We ran PET-OMat-S (machine-learned potential) on YNiPdAl3 (space group P63/mmc) and found that its compression modulus is 111 GPa.

We ran rigid-ion Morse (force field) on MgZn2O3 (space group P3m1, no. 156) (33% unlike-species pairs, P3m1 ordering) and found that its configurational energy (P63mc ordering taken as zero) is 0.006 meV atom⁻¹.

We ran r2SCAN on Sr3ZrMn2O9 (space group P63/mmc, no. 194) and found that its magnetization M is 0.0 Bohr magnetons per atom.

When CoPtSi4 (space group R-3m, no. 166) (keeping the CoNiSi4 lattice) is calculated with SCAN, the N(E) within ~0.4 eV of EF is 0.168 states/eV per atom.

We ran PBE+D3(BJ) on LiZr4N4Cl4 (space group R-3m, no. 166) ((0001) biaxial strain, ε = -0.75%) and found that its calculated band gap is 0.0 eV.

We ran mBJ on ordered Sn0.5Si0.5O2 (space group C2, no. 5) ((010) biaxial strain, ε = +1.2%) and found that its mh* (harmonic average over directions) is 2.857 m0.

When B1 silicon carbide ([111] axis strained uniaxially by +1.2%) is calculated with PBEsol, the lowest zone-center optical phonon frequency (negative if imaginary) is 423.9 cm^-1.

We ran PBE+U on Ni6CuO8 (space group Fm-3m) and found that its a-axis length is 8.379 Å.

When anti-Ruddlesden-Popper Ca4Sb2O (space group I4/mmm) (+1.6% biaxial strain in the (001) plane) is calculated with PBEsol (remark: without LO-TO splitting), the highest optical phonon frequency at Γ is 312 cm^-1.

When cinnabar-type cadmium telluride (space group P3121, no. 152) ((10-10) biaxial strain, ε = -3%) is calculated with bond-order (force field), the atomic volume is 30 Å³/atom. Experimentally, unstrained CdTe (F-43m) has a volume of 34.01 Å³/atom (diffraction).

We ran PBEsol+U on manganese metagermanate (space group R3c, no. 161) (external pressure of 5 GPa) (remark: not the ground state) and found that its maximum atom-resolved spin moment is 4.626 μB. Measurements on MnGeO3 (orthopyroxene (enstatite type), Pbca) at ambient pressure find an ordered moment of 4.37 μB (for Mn, 1.1 K, first Mn sublattice, neutron diffraction).

We ran PBEsol on MnCo3 (space group R-3m, no. 166) and found that its heat of formation is 0.1 eV per atom.

We ran r2SCAN on Cr4GaTlC2 (space group P-6m2) and found that its N(E) within ~0.2 eV of EF is 0.888 states/eV per atom.

We ran rVV10 on α-stannous oxide and found that its G_Hill is 22.22 GPa, its E_Hill is 56.10 GPa, its elastic tensor component C11 is 89.70 GPa, its elastic tensor component C12 is 80.38 GPa and its elastic tensor component C13 is 16.35 GPa.

When ordered GdSe0.5S0.5 (space group R-3m, no. 166) is calculated with SevenNet-l3i5 (machine-learned potential) (remark: without LO-TO splitting), the highest optical phonon frequency at Γ is 261 cm^-1.

We ran PBEsol on Sn2As2O7 (space group P21/c, no. 14) and found that its ⟨dNN⟩ (As site, 4-fold coordination) is 1.708 Å.

We ran WC on 2H-gold and found that its N(E) within ~0.2 eV of EF is 0.308 states/eV per atom and its average electron speed at the Fermi level is 12.60 10⁵ m/s.

We ran PBE on nickel disilicide (space group Fm-3m, no. 225) ([001] axis strained uniaxially by +1.2%) and found that its atomic volume is 13 Å³/atom. As measured, unstrained NiSi2 (Fm-3m) has a volume of 13.17 Å³/atom (diffraction).

When a freestanding sheet of MoVS4 (uniaxial strain εyy = -1.6%, y in-plane and ⊥ shortest lattice vector) is calculated with PW91, the calculated band gap is 0.0 eV.

When ordered Ga0.75Al0.25As (space group Amm2, no. 38) (external pressure of 6 GPa) is calculated with GW (G0W0@PBE), the calculated band gap is 1.6 eV. In the lab, Ga0.75Al0.25As (alloy, F-43m) shows a band gap of 1.81 eV (film, 300 K, direct, reflectivity).

We ran PET-OMat-S (machine-learned potential) on PbSb2O6 (space group P-31m) (+2.4% biaxial strain in the (10-10) plane) and found that its strain energy Es is 8.023 meV atom⁻¹ and its average in-plane normal stress (+ tensile, − compressive) is 3.442 GPa.

We ran MACE-MPA-0 (machine-learned potential) on PbSn4S5 (space group I4/mmm) (+2% uniaxial strain along [110]) and found that its strain energy Es is 3.233 meV atom⁻¹ and its uniaxial stress σ (positive in tension) is 1.979 GPa.

When ordered AlP0.5As0.25Sb0.25 (space group Cm, no. 8) ([010] axis strained uniaxially by -3%) is calculated with PBE+D3, the mh* (harmonic average over directions) is 0.251 m0.

When ordered GaP0.5As0.5 (space group Cm, no. 8) ([001] axis strained uniaxially by -1.6%) is calculated with PBEsol, the atomic volume is 21 Å³/atom.

When TiVSi2 (space group Cmmm, no. 65) (external pressure of 12 GPa) is calculated with LAK, the density of states at the Fermi energy is 0.566 states/eV per atom and the average electron speed at the Fermi level is 3.886 10⁵ m/s.

When rock-salt zirconium mononitride (space group Fm-3m, no. 225) is calculated with RPBE, the elastic tensor component C44 is 114.1 GPa, the Poisson's ratio νH in the Hill approximation is 0.252, the polycrystalline longitudinal sound velocity is 7.764 km s⁻¹, the isotropic aggregate VS is 4.470 km s⁻¹ and the θD from elastic constants is 639.8 K. Experiment gives ZrN (Fm-3m) a C44 of 138 GPa (295 K, neutron scattering), a Poisson's ratio of 0.25 and a Debye temperature of 515 K (B1, calorimetric, computed per mole of metal atoms, not per mole of all atoms, low-temperature specific heat).

When ordered Y2Mg0.5Zn0.5Se4 (space group F-43m, no. 216) (external pressure of 0.5 GPa) is calculated with PBE0@PBE, the calculated smallest direct gap is 2.251 eV.

When a freestanding sheet of NbZrS2Te2 (biaxial in-plane strain ε = +1.2%) is calculated with PBEsol, the N(E) within ~0.2 eV of EF is 0.607 states/eV per atom, the strain energy Es is 2.420 meV atom⁻¹ and the mean in-plane 2D stress (positive = tensile) is 0.881 N/m.

When ordered Ge0.5Si2.5N4 (space group I-4, no. 82) ([110] axis strained uniaxially by -3%) is calculated with GFN1-xTB (tight binding), the strain energy Es is 8.231 meV atom⁻¹ and the uniaxial stress σ (positive in tension) is -8.088 GPa.

We ran vdW-DF-cx on monoclinic zirconium dioxide (space group P21/c, no. 14) (-4.5% biaxial (001) strain at constant perpendicular cell length) and found that its me* is 1.22 m0.

We ran PBE+D3 on CuGeO2 (space group Cmc21, no. 36) ((001) biaxial strain, ε = -2%) and found that its N(E) within ~0.2 eV of EF is 0.322 states/eV per atom.

We ran SevenNet-l3i5 (machine-learned potential) on alpha-MnS (space group Fm-3m) (at 3 GPa) (remark: not the ground state) and found that its atomic volume is 16 Å³/atom. Experiment gives MnS (Fm-3m) at ambient pressure a volume of 17.82 Å³/atom (diffraction).